When AcGaO (space group I41/amd) is calculated with r2SCAN+rVV10, the lowest plasma energy Ep over electric-field directions is 0.13 eV, the solar absorption efficiency of a flat surface is 59 %, the negative of the ratio of the real to the imaginary part of the permittivity at 1064 nm is 1.52, the reflectivity at 1064 nm is 67 %, the visible light transmittance of a film 10 nm thick is 52 % and the polarization-dependent reflectance difference (1064 nm) is 62 points.

We ran strained cells' levels (r2SCAN, without spin-orbit coupling) on Be2GeO4 (space group P-1) (temperature: 300, bands: hse06, carriers: electrons, doping: 19) and found that its deformation potential Ξ of the conduction band is 4.6 eV.

We ran DD-r2SCANH with spin-orbit coupling on NaAlSeS (space group Pna21) and found that its minimum direct energy gap less the fundamental gap with the dielectric-dependent hybrid DD-r²SCANH is 0.08 eV.

When Hg3Ta2O2F8 (space group C2/m) is calculated with r2SCAN+rVV10, the calculated Kane parameter Ep for the transition across the lowest direct bandgap is 4.99 eV.

When cubic double perovskite Ba2LuBiO6 is calculated with HSE06, the calculated Eg (direct) is 3.45 eV.

We ran r²SCAN on Ti3Os (space group Fm-3m) and found that its largest site-resolved magnetic moment is 1.21 μ_B, its μ_0M_s is 0.51 T, its spin polarization ratio at the Fermi energy (absolute value) is 8 % and its ferromagnetic stabilization energy relative to the lowest competing magnetic order is 28 meV per magnetic atom.

When tetragonal Cs2AgBiBr6 is calculated with r2SCAN+rVV10, the average volume per atom is 35.3 Å^3/atom.

We ran r2SCAN, harmonic on CaGeN2 (space group I-42d) and found that its min. optical phonon freq. at Γ (DFT-r2SCAN, neg. if imag.) is 145 cm⁻¹, its highest optical phonon frequency at the Gamma point calculated with r2SCAN without LO/TO splitting is 785 cm⁻¹, its minimum r2SCAN phonon frequency at cell-doubling zone-boundary points (negative if imaginary) is -39 cm⁻¹, its r2SCAN imaginary soft-mode frequency (most negative value, 0 if none) is -39 cm⁻¹ and its r²SCAN maximum phonon frequency ω_max is 822 cm⁻¹.

When La4Y2O6Te3 (space group I4/mmm) (temperature: 300) is calculated with r²SCAN, the MFP below which phonons contribute 50% of κ_lat at 300 K (r²SCAN, BTE) is 8.3 nm.

When the Sc-Pt-Al compound ScPt2Al (space group P63/mmc) is calculated with r²SCAN, the ΔEf is -1.25 eV per atom.

We ran HSE06 on Mg2NF (space group I41/amd) and found that its calculated Eg (direct) is 3.67 eV.

We ran r²SCAN on β-LiAsSe2 and found that its electronic dielectric constant is 9.45, its frequency of the lowest-lying optic mode at the zone centre is 63 cm⁻¹ and its ω_max(Γ) with LO–TO splitting is 300 cm⁻¹.

When B3PS2 (space group R3m) is calculated with r2SCAN+rVV10, the ΔEf is -0.44 eV per atom.

We ran r2SCAN+D4 on Cd2SeCl2 (space group P3m1) and found that its ΔEf is -1.01 eV per atom.

When Sr(HF)2(HF2)F (space group Pcca) is calculated with the Bethe-Salpeter equation (on r2SCAN's bands, from G0W0's gap), the calculated optical gap (first bright exciton, based on the G₀W₀ band gap) is 10.90 eV.

When the Ba-Ir-Zn compound BaIr3Zn2 (space group P6/mmm) is calculated with PBE, the density is 12.63 g/cc, the E_compound − E_competing phases is -43 meV/atom, the cohesive energy of the solid is 4.53 eV per atom and the density of states at the Fermi energy is 1.21 per eV per atom.

We ran r²SCAN on KNaSb2S4 (space group C2) and found that its density is 3.30 g/cc, its E_compound − E_competing phases is 19 meV/atom and its cohesive energy of the solid is 3.17 eV per atom.

When delafossite CuScO2 (space group R-3m) (gap: HSE06, wavelength: 589, thickness: 500) is calculated with r2SCAN+rVV10 with independent particles and HSE06's gap, at 589 nm, the index of refraction at λ = 589 nm (if hν is below the direct bandgap) is 2.31 and the birefringence at 589 nm (if below the direct band gap) is 0.208.

When InHfBr3F2 (space group Cm) is calculated with an independent-particle absorption spectrum (r2SCAN+rVV10, shifted to G0W0's gap), the Vd is 29.9, the variation of the optical absorption onset with polarisation is 0.32 eV, the absorption coefficient at 230 nm is 1.09 per μm, the birefringence at 230 nm is 0.403, the refractive index at a wavelength of 230 nm is 2.53 and the calculated energy of the absorption threshold above the fundamental gap is 0.70 eV.

We ran r2SCAN+rVV10 on ordered TlI1.5Br0.5 (space group P21/m) and found that its frequency of the lowest-lying optic mode at the zone centre is 18 cm⁻¹ and its ω_max(Γ) with LO–TO splitting is 177 cm⁻¹.

We ran r²SCAN on HfTiRu2 (space group P4/mmm) and found that its resistivity ρ at 300 K is 5.4 uOhm cm.

When PtTaTe5 (space group Cmcm) is calculated with r2SCAN+rVV10, the ΔEf is -0.39 eV per atom.

When MgTi2C (magnesium titanium carbide) (space group P63/mmc) is calculated with PBEsol, the resistivity ρ at 300 K is 24.7 uOhm cm.

When Pb2InBr5 (lead indium bromide) (space group I4/mcm) is calculated with the Wannier-Mott model (on r2SCAN's masses and permittivity), the exciton radius in the hydrogenic Wannier-Mott model is 8.0 Å and the Eb (Wannier-Mott) is 0.157 eV.

When ScHgH (space group P4/nmm) is calculated with PBEsol, the density is 9.36 g/cc and the density of states at the Fermi energy is 0.62 per eV per atom.

When 1T-PdTe2 is calculated with r2SCAN, from the optical spectrum, the plasma frequency ωp of the free electrons is 5.64 eV. As measured, PdTe2 (P-3m1) has a plasma energy of 4.5 eV (roughly, in the basal plane, at a low temperature, from the optical conductivity's spectral weight, on a single crystal).

When NaGaTe2 (space group I4/mcm) is calculated with r2SCAN+rVV10, the ΔEf is -0.71 eV per atom.

We ran r²SCAN on Heusler HoPd2In and found that its mean linear thermal expansion coefficient at 300 K within the full quasi-harmonic approximation (r2SCAN) is 18.4 ×10⁻⁶ K⁻¹ and its fraction of the positive contribution to thermal expansion canceled by modes with negative Grüneisen parameters at 300 K (r2SCAN) is 0.0 %.

When CaSn3GeTe5 (space group Cm) is calculated with r2SCAN+rVV10, the calculated band gap Eg is 0.53 eV.

We ran r2SCAN+rVV10 on Na3PO4 (space group I-42m) (remark: without LO-TO splitting) and found that its highest Γ-point phonon frequency is 1006 cm⁻¹.

When LiLaOI2 (space group P4/nmm) is calculated with HSE06, the calculated band gap Eg is 4.84 eV.

When fluorite-type PtIn2 is calculated with r²SCAN, the width of the spectral range with hyperbolic behavior is 0.00 eV, the C* (CIE L*C*h) is 29, the CIELAB L* is 83, the a* is 7, the b* is 28 and the lowest plasma energy Ep over electric-field directions is 7.96 eV.